Computed values

Task: estimate the TASK result for Mn2CoSi3 (space group Cmmm) (remark: not the ground state).
Answer: calculated electronic band gap 0.00 eV

Q: What does SOGGA11 give for UGe2 (space group Cmmm) (+3% biaxial strain in the (100) plane)?
A: The calculated electronic band gap is 0.00 eV.
In experiments on unstrained UGe2 (Cmmm), the band gap is 0 eV (a metal, no gap).